Calculated properties

rock salt strontium selenide in Fm-3m
functional: RPBE
isotropic shear modulus: 25.0 GPa
isotropic Young's modulus: 61.2 GPa
isotropic Poisson's ratio: 0.223
elastic constant C11: 80.3 GPa
elastic constant C12: 15.2 GPa
elastic constant C13: 15.2 GPa

Ni3Sn4 in C2/m
functional: vdW-DF3-opt2
isotropic shear modulus: 49.6 GPa
isotropic Young's modulus: 128 GPa
isotropic Poisson's ratio: 0.295
elastic constant C11: 184 GPa
elastic constant C12: 68.8 GPa
elastic constant C13: 63.9 GPa
expt.: shear modulus 50 GPa (293 K, from Young's modulus and Poisson's ratio measured in compression), Young's modulus 133.3 GPa (298 K), Poisson's ratio 0.33 (298 K)

Ca4Al6WO16 in I-43m
functional: r2SCAN0
isotropic shear modulus: 39.0 GPa
isotropic Young's modulus: 103 GPa
isotropic Poisson's ratio: 0.316
elastic constant C11: 120 GPa
elastic constant C12: 79.4 GPa
elastic constant C13: 79.4 GPa

Na3Li(SO4)2·6H2O in R3c
functional: HSE06
isotropic shear modulus: 15.4 GPa
isotropic Young's modulus: 39.6 GPa
isotropic Poisson's ratio: 0.284
elastic constant C11: 53.4 GPa
elastic constant C12: 21.6 GPa
elastic constant C13: 17.9 GPa

manganese(II) orthosilicate (Mn2SiO4) in Pnma
functional: LDA
isotropic shear modulus: 46.3 GPa
isotropic Young's modulus: 125 GPa
isotropic Poisson's ratio: 0.347
elastic constant C11: 165 GPa
elastic constant C12: 97.5 GPa
elastic constant C13: 95.7 GPa
expt.: shear modulus 54.6 GPa (olivine, single crystal, 298 K, Hill average of single-crystal constants, resonance), Poisson's ratio 0.314 (olivine, single crystal, 298 K, Hill average of single-crystal constants, resonance)

xenotime thulium orthophosphate
functional: r2SCAN+rVV10
isotropic shear modulus: 77.3 GPa
isotropic Young's modulus: 202 GPa
isotropic Poisson's ratio: 0.304
elastic constant C11: 327 GPa
elastic constant C12: 36.2 GPa
elastic constant C13: 110 GPa
expt.: Young's modulus 162 GPa (polycrystal, 98% dense), Poisson's ratio 0.303 (polycrystal, 98% dense)

GaV4S8 in F-43m
functional: revPBE
isotropic shear modulus: 43.0 GPa
isotropic Young's modulus: 106 GPa
isotropic Poisson's ratio: 0.237
elastic constant C11: 114 GPa
elastic constant C12: 44.3 GPa
elastic constant C13: 44.3 GPa

rutile nickel difluoride
functional: B3LYP
isotropic shear modulus: 45.7 GPa
isotropic Young's modulus: 121 GPa
isotropic Poisson's ratio: 0.322
elastic constant C11: 140 GPa
elastic constant C12: 101 GPa
elastic constant C13: 83.9 GPa
expt.: shear modulus 45.9 GPa, Poisson's ratio 0.331 (rutile, 300 K, Hill average from single-crystal elastic constants, ultrasonic pulse), C11 145 GPa (300 K, ultrasonic pulse superposition), C12 110.4 GPa (300 K, ultrasonic pulse superposition), C13 90.9 GPa (300 K, ultrasonic pulse superposition)

hexagonal close-packed terbium metal
functional: optB86b-vdW
isotropic shear modulus: 24.4 GPa
isotropic Young's modulus: 61.3 GPa
isotropic Poisson's ratio: 0.257
elastic constant C11: 73.6 GPa
elastic constant C12: 23.3 GPa
elastic constant C13: 25.0 GPa
expt.: shear modulus 22.1 GPa (α, 298 K), Young's modulus 57 GPa (polycrystal, 298 K), Poisson's ratio 0.261 (α, 298 K), C11 69.24 GPa (α, close-packed hexagonal, single crystal, 300 K), C12 24.32 GPa (α, hcp, single crystal, 300 K, adiabatic), C13 22.4 GPa (295 K, measured values compiled by Hearmon)

CsCl-type thallous bromide
functional: r2SCAN+D3
isotropic shear modulus: 11.5 GPa
isotropic Young's modulus: 29.9 GPa
isotropic Poisson's ratio: 0.299
elastic constant C11: 42.7 GPa
elastic constant C12: 15.9 GPa
elastic constant C13: 15.9 GPa
expt.: shear modulus 8.79 GPa (CsCl type, single crystal, 300 K, Hill average of single-crystal constants, ultrasonic pulse), Young's modulus 23 GPa, Poisson's ratio 0.323 (CsCl type, single crystal, 298 K, Hill average of single-crystal constants, ultrasonic pulse), C11 37.6 GPa (cubic, single crystal, 298 K), C12 14.8 GPa (cubic, single crystal, 298 K)

C15 TaV2 in Fd-3m
functional: BEEF-vdW
isotropic shear modulus: 36.9 GPa
isotropic Young's modulus: 104 GPa
isotropic Poisson's ratio: 0.412
elastic constant C11: 260 GPa
elastic constant C12: 167 GPa
elastic constant C13: 167 GPa
expt.: shear modulus 47.8 GPa (10 K, resonant ultrasound spectroscopy), Poisson's ratio 0.375 (300 K, resonant ultrasound spectroscopy); TaV2 (alloy, Im-3m): Young's modulus 143.8 GPa (295 K, resonant ultrasound spectroscopy)

filled skutterudite CeFe4P12 in Im-3
functional: r2SCAN
isotropic shear modulus: 145 GPa
isotropic Young's modulus: 339 GPa
isotropic Poisson's ratio: 0.165
elastic constant C11: 375 GPa
elastic constant C12: 65.6 GPa
elastic constant C13: 65.6 GPa